Simulation summary

[M08-HX] SbGa3S4Te2 (Cm, monoclinic): calculated direct gap Eg,dir = 3.640 eV
[PET-OMat-S (machine-learned potential)] Ta3Fe (Pm-3n): formation enthalpy = -0.04 eV/atom
[r²SCAN] intermetallic Sc2NbMo3 (R-3m, rhombohedral): bulk elastic modulus = 154 GPa
[HSE06+D3] GaSBr (Amm2, orthorhombic): calculated direct gap Eg,dir = 3.453 eV
[PBEsol] intermetallic FeCuGa2 (P4/mmm, tetragonal), -1.2% [001] uniaxial strain: net magnetic moment μ = 0.37 μB per atom
[PBEsol] Mg3HgS3Se (Amm2, orthorhombic), at the lattice parameters of Cd3HgS3Se: conduction-band effective mass = 0.17 m0
[HSE06] BaTiS4 (C2/c): a-axis length = 7.014 angstrom, b-axis lattice constant = 16.83 angstrom, cell parameter along the c axis = 5.674 angstrom, theoretical density = 3.122 g/cm^3, average nearest-neighbor distance = 2.315 angstrom, angle β between the conventional lattice vectors a and c = 95.50 deg
[r²SCAN] BaLuAgS2Te (Cmcm): theoretical density = 6.062 g/cm^3, average nearest-neighbor distance = 2.715 angstrom, a-axis length = 4.134 angstrom, b-axis lattice constant = 14.75 angstrom, cell parameter along the c axis = 11.00 angstrom, Ag-site bond length averaged over the 4 nearest neighbours = 2.620 angstrom
[HSE06] HAlSeO5 (C2/c): formation enthalpy = -1.52 eV/atom
[HSE12s] Hg3Cd3SSe5 (P3m1, trigonal): calculated direct gap Eg,dir = 0.648 eV
[DD-r²SCANH] strontium palladium oxide (SrPdO3) (P63/mmc, hexagonal), at the lattice parameters of BaPdO3: calculated direct gap Eg,dir = 4.095 eV
[r²SCAN+SOC] Sc6CuTeSe (P-62c): cell volume per atom = 20.9 Å3/atom
[r²SCAN] NbReSe2Te2 (P-6m2, hexagonal) (remark: doubtful: it includes the strain energy of another functional's geometry): formation enthalpy = -0.29 eV/atom
[PBEsol] TaPtGe (Pnma): D(E) averaged from about 0.4 eV below to about 0.4 eV above EF = 0.549 states/eV per atom, Voigt–Reuss–Hill shear modulus = 40.27 GPa, E_VRH = 113.7 GPa, Poisson's ratio νH in the Hill approximation = 0.411, longitudinal sound velocity vl (polycrystalline) = 4.115 km s⁻¹, S-wave velocity of the polycrystalline material = 1.595 km s⁻¹
[HSE06+D3] C4H8N2S2 (C2/c, monoclinic), pressure: 4 GPa: a-axis length = 11.47 angstrom, b-axis lattice constant = 4.538 angstrom, cell parameter along the c axis = 9.991 angstrom, theoretical density = 1.922 g/cm^3, average nearest-neighbor distance = 1.217 angstrom, d_min(S–first shell) = 1.791 angstrom
[PBEsol] lanthanum platinum aluminum germanide (LaPtAlGe) (Cmcm, orthorhombic): D(E) averaged from about 0.2 eV below to about 0.2 eV above EF = 0.627 states/eV per atom
[PET-OMat-S (machine-learned potential)] MgHg4SeTe4 (Imm2, orthorhombic) (remark: without LO-TO splitting): highest-frequency Γ mode without LO–TO splitting = 242 cm-1
[GW (G0W0 from r²SCAN)] SrAsP2 (P-1): calculated direct gap Eg,dir = 1.628 eV
[HSE06] Y2SeO6 (I-42m, tetragonal), (110) biaxial strain, ε = -2%: calculated Eg = 5.48 eV
[MACE-MPA-0 (machine-learned potential)] magnesium cadmium oxide (Mg3CdO4) (R-3m, rhombohedral): c44 = 72.30 GPa, Poisson's ratio νH in the Hill approximation = 0.259, longitudinal sound velocity vl (polycrystalline) = 7.218 km s⁻¹, S-wave velocity of the polycrystalline material = 4.115 km s⁻¹, θD^el = 619.6 K
[PBEsol] manganese aluminum gallium nitride (Mn2AlGaN) (P4/mmm, tetragonal): calculated Eg = 0.00 eV
[r²SCAN] cesium magnesium germanide (Cs2MgGe) (Cmcm, orthorhombic): conduction-band effective mass = 0.17 m0
[r²SCAN+D3(BJ)] C6H12CuN2O8 (P-1, triclinic): formation enthalpy = -0.61 eV/atom
[r²SCAN+rVV10] Fe2Ir4GaAl (P4/mmm): cell volume per atom = 13.5 Å3/atom
[TPSS] MgSn3N (Pm-3m): cell volume per atom = 22.0 Å3/atom
[PBEsol+SOC] hexagonal Mn3Sn (P63/mmc), at 2 GPa: D(E) averaged from about 0.2 eV below to about 0.2 eV above EF = 0.809 states/eV per atom, highest spin moment of any atom = 3.136 μ_B, magnitude of the largest atomic orbital magnetic moment = 0.010 μ_B [experimental value: Mn3Sn (hexagonal, AB-stacked breathing kagome, P63/mmc) at ambient pressure: ordered moment = 3 μB (for Mn, neutron diffraction)]
[TPSS] intermetallic Co2CuAl3 (P3m1, trigonal): D(E) averaged from about 0.2 eV below to about 0.2 eV above EF = 0.597 states/eV per atom, spin polarisation near the Fermi level = -48.84 %, highest spin moment of any atom = 1.870 μ_B
[MACE-MPA-0+D3(BJ) (machine-learned potential)] tetragonal sodium metatantalate: ΔE relative to Fd-3m = -114.7 meV per atom
[vdW-DF-cx] AgIn2Cl7 (R-3m): cell volume per atom = 24.1 Å3/atom
[HSE06] CdAl4As2P2S (Pm, monoclinic): a-axis length = 6.864 angstrom, b-axis lattice constant = 3.964 angstrom, cell parameter along the c axis = 16.50 angstrom, theoretical density = 3.467 g/cm^3, average nearest-neighbor distance = 2.389 angstrom, angle β between the conventional lattice vectors a and c = 97.98 deg
[LDA] SbAlAs2 (P3m1, trigonal): cell volume per atom = 27.1 Å3/atom
[SCAN+rVV10] sodium tin bromide (Na2SnBr4) (Cmmm, orthorhombic): conduction-band effective mass = 0.53 m0